First-principles data

SnZnCu2Se4 in I-42m, +2% (110) biaxial strain by r2SCAN => energy relative to the unstrained cell 6.581 meV/atom, mean in-plane stress, positive in tension 2.253 GPa
Al5PAs3Sb in R3m by PBEsol (remark: doubtful) => mean electronic relative permittivity 9.850, long-wavelength refractive index (mean over directions) 3.139
Ag8ScHf in P4/m by r2SCAN => density 10.20 g/cm³, mean distance to the nearest neighbour 2.895 Å, lattice constant a 6.621 Å, lattice constant c 4.033 Å, mean distance from the Hf site to its 12 nearest neighbours 2.920 Å
NbTa2N3 in P-62c by HSE06 (remark: without LO-TO splitting) => highest zone-center phonon frequency 699 cm-1
AcScSeO6 in P312 by PBEsol => elastic constant C13 87.22 GPa, elastic constant C33 168.8 GPa, elastic constant C44 58.09 GPa, Poisson's ratio (Hill average) 0.324, longitudinal speed of sound in a polycrystal 5.820 km/s, transverse speed of sound in a polycrystal 2.969 km/s
BeMgSi2As4 in I-4 by PBEsol => bulk modulus 71 GPa
Ga2TeSSe in Cc by WC => volume 28.4 Å³/atom
MgNb2Rh3 in P4/mmm by HISS => density of states within about 0.2 eV of the Fermi level 0.672 states/eV per atom
In3PTe2 in I4/mmm by TM => density of states within about 0.2 eV of the Fermi level 0.275 states/eV per atom
Pt3PdHf4Ge4 in P-43m, using the Ti4PdPt3Ge4 cell parameters by HSE06 => mean distance to the nearest neighbour 2.556 Å, mean distance from the Hf site to its 4 nearest neighbours 2.565 Å
Sn7Sb in I-42m by PBEsol => lowest optical phonon at the zone centre (negative if imaginary) 23.65 cm⁻¹
2H-NbS2, -2.4% (0001) biaxial strain by LDA => volume 16.8 Å³/atom
Al2CuAg in Cm by EAM (force field) (remark: doubtful: it relaxed to a cell whose proportions differ from the given one's by over 8%; without LO-TO splitting) => highest zone-center phonon frequency 290 cm-1
CuBa2O2Cl in R-3m by PBEsol => formation energy -2.19 eV/atom
VGaO4 in C2/m by LDA => theoretical smallest direct gap 2.365 eV
ZnBeS2 in P3m1 by PBEsol => hole mass (harmonic mean over directions) 0.548 m_e, shear modulus (Hill average) 44.55 GPa, Young's modulus (Hill average) 114.0 GPa, elastic constant C11 142.8 GPa, elastic constant C12 57.55 GPa
Cd2Si2PSbAs2 in C2, under uniaxial strain of -1% in the [010] direction by r²SCAN0 => theoretical band gap 2.17 eV
chalcopyrite CuBS2, under uniaxial strain of +1.5% in the [001] direction by DD-RSH-CAM => theoretical smallest direct gap 3.182 eV; vs measured: unstrained CuBS2 (I-42d): band gap = 3.61 eV (powder, UV-Vis diffuse reflectance)
AgRbC2 in P4/mmm by rMS-RPBEl => theoretical band gap 2.91 eV
MgMoSe4 in C2/c, +3% biaxial strain in the (010) plane by r²SCAN+rVV10 => longest distance from Mo to its first shell of neighbours 2.800 Å, strain normal to the (010) plane -3.100 %
Li2Pd3Zn in P4/mmm by MACE-MPA-0 (machine-learned potential) => shear modulus (Hill average) 35.96 GPa, Young's modulus (Hill average) 93.61 GPa, elastic constant C11 103.3 GPa, elastic constant C12 67.26 GPa, elastic constant C13 64.98 GPa, elastic constant C33 106.2 GPa
Mn2SrBa2O8 in R-3m, +1.5% (0001) biaxial strain by HSE12 => volume 15.3 Å³/atom
Ba2MgIn3 in Cm, at 1 GPa by r2SCAN => lowest optical phonon at the zone centre (negative if imaginary) 58.94 cm⁻¹
Ni3FeZr8 in P422 by EAM (force field) => elastic Debye temperature 283.4 K